Computed values

Q: What does PBE give for B2 AgLi?
A: The volume per atom is 16.0 Å^3/atom.
In the lab, AgLi (Pm-3m) shows a volume of 15.90 Å³/atom (diffraction).

Task: estimate the PBE result for tetragonal zircon VBiO$_{4}$ (No. 141) ([110] axis strained by +2.4%, remaining dimensions unchanged).
Answer: mean nearest-neighbour distance 1.855 Å, shortest V nearest-neighbour distance 1.734 Å and longest V bond length in the first coordination shell 1.734 Å

Task: estimate the PBEsol result for In2GaAlO6 (P-6m2) (+1.5% uniaxial strain along [0001]).
Answer: lowest zone-center optical phonon frequency (negative if imaginary) 85.34 cm^-1, mean high-frequency relative permittivity 4.255, orientationally averaged refractive index in the long-wavelength limit 2.063 and birefringence Δn (n$_{e}$ − n$_{o}$) -0.017

Q: What does r2SCAN give for a sheet of ReMoS$_{4}$ (in-plane ε$_{xx}$ = ε$_{yy}$ = +1.5%)?
A: The density of electronic states g(E) within roughly 0.2 eV on either side of the Fermi level is 0.560 states/eV per atom.

Task: estimate the PBE result for MnTiMg$_{2}$O$_{6}$ (No. 123) (remark: not the ground state).
Answer: maximum site-projected spin moment 2.624 μ_B

Q: What does r2SCAN give for phoenicochroite (Pb$_{2}$CrO$_{5}$) (uniaxial strain ∥ [100]: -0.8%)?
A: The a is 13.88 Å, the unit cell dimension b is 5.722 Å, the cell length c is 7.157 Å, the D$_{calc}$ is 7.003 g/cm3, the mean nearest-neighbour distance is 1.891 Å and the shortest Cr nearest-neighbour distance is 1.641 Å.
Measurements on Pb2CrO5 (C2/m) find a = 14.018, b = 5.683, c = 7.143 Å (powder X-ray and electron diffraction, on the paper's own axes). Measurements on unstrained Pb2CrO5 (phoenicochroite, C2/m) find a density of 7.073 g/cm³ (from unit cell, X-ray).

Q: What does PBE give for HgSbSe$_{2}$ (No. 156)?
A: The a is 4.849 Å, the cell length c is 6.915 Å, the D$_{calc}$ is 5.664 g/cm3 and the mean nearest-neighbour distance is 2.739 Å.

Q: What does TPSS give for half-Heusler MnIrSb (No. 216) (uniaxial strain ∥ [001]: +1.2%)?
A: The magnetic moment per atom is 1.02 Bohr magnetons per atom.
Experiment gives unstrained MnIrSb (C1_b half-Heusler, F-43m) a saturation moment per atom of 1.27 μB.

Task: estimate the r2SCAN0 result for CuTaS3 (Pnma) (-1% biaxial strain in the (001) plane) (remark: doubtful: the step to a band edge, which was taken from another method's bands, may not hold here).
Answer: calculated energy gap 1.93 eV
As measured, CuTaS3 (Pnma) has an optical gap of 1.0 eV (roughly, at an unstated temperature, by diffuse reflectance, on a powder).

Q: What does PBEsol give for LiCl (No. 186) (+4.5% [0001]/[11$\bar{2}$0] shear strain)?
A: The mean nearest-neighbour distance is 2.351 Å, the shortest Cl nearest-neighbour distance is 2.351 Å and the longest Cl bond length in the first coordination shell is 2.361 Å.

Task: estimate the RPBE result for spinel Ti$_{2}$LiO$_{4}$ (ε$_{biax}$ = +1.5% in the (001) plane).
Answer: volume per atom 11.3 Å^3/atom
When unstrained Ti2LiO4 (Fd-3m) is measured, the volume is 10.55 Å³/atom (diffraction).

Q: What does PBEsol give for W4Mo (R-3m) (-1% biaxial strain in the (0001) plane)?
A: The calculated energy gap is 0.00 eV.

Q: What does SevenNet-0 (machine-learned potential) give for Co2AgCu (P-6m2)?
A: The volume per atom is 13.2 Å^3/atom.

Task: estimate the LDA result for Ni$_{3}$B (No. 62) (uniaxial strain ∥ [010]: -2.4%).
Answer: calculated energy gap 0.00 eV
As measured, unstrained Ni3B (Pnma) has a band gap of 0 eV (a metal, no gap).

Q: What does r2SCAN+D3(BJ) give for ordered SnS$_{0.5}$Se$_{1.5}$ (No. 164) (with the lattice vectors of Mo$_{2}$SSe$_{3}$)?
A: The density of electronic states g(E) within roughly 0.4 eV on either side of the Fermi level is 0.488 states/eV per atom.

Task: estimate the PBEsol result for ordered GaP$_{0.5}$Sb$_{0.5}$ (No. 115) (ε$_{biax}$ = +0.5% in the (001) plane).
Answer: total energy per atom referenced to zero strain 0.332 meV atom⁻¹ and average in-plane stress (tensile positive) 0.532 GPa

Task: estimate the r2SCAN result for K4ZnAsP (R3m, no. 160) (under uniaxial strain of +3% in the [11-20] direction, other dimensions fixed) (remark: doubtful).
Answer: hole effective mass m$_{h}$* harmonically averaged over directions 2.314 m₀

Q: What does PBEsol give for V$_{2}$NbTa$_{3}$N$_{6}$ (No. 150) (ε$_{biax}$ = +1.6% in the (0001) plane)?
A: The volume per atom is 10.8 Å^3/atom.

Task: estimate the HSE06@PBE result for LaYGa2O6 (R32).
Answer: calculated direct band gap 5.069 eV

Q: What does PBEsol give for PtTi$_{6}$ZrSi$_{8}$ (No. 6)?
A: The density of electronic states g(E) within roughly 0.4 eV on either side of the Fermi level is 0.514 states/eV per atom.

Task: estimate the r2SCAN result for In$_{2}$Cu$_{3}$Ag$_{3}$ (No. 6) (remark: doubtful: it includes the strain energy of another functional's geometry).
Answer: formation energy per atom 0.05 eV atom⁻¹

Q: What does HSE06@PBE give for SiO$_{2}$ (No. 139)?
A: The calculated energy gap is 7.19 eV.
Experiment gives SiO2 (quartz, P3121) a band gap of 9.0 eV (approximate).

Task: estimate the LDA result for Ti$_{2}$ZrPb$_{3}$O$_{9}$ (No. 25) (ε$_{biax}$ = +1.5% in the (100) plane).
Answer: volume per atom 13.1 Å^3/atom

Q: What does optB88-vdW give for Re2STe3 (P3m1, no. 156)?
A: The formation energy per atom is 0.16 eV atom⁻¹.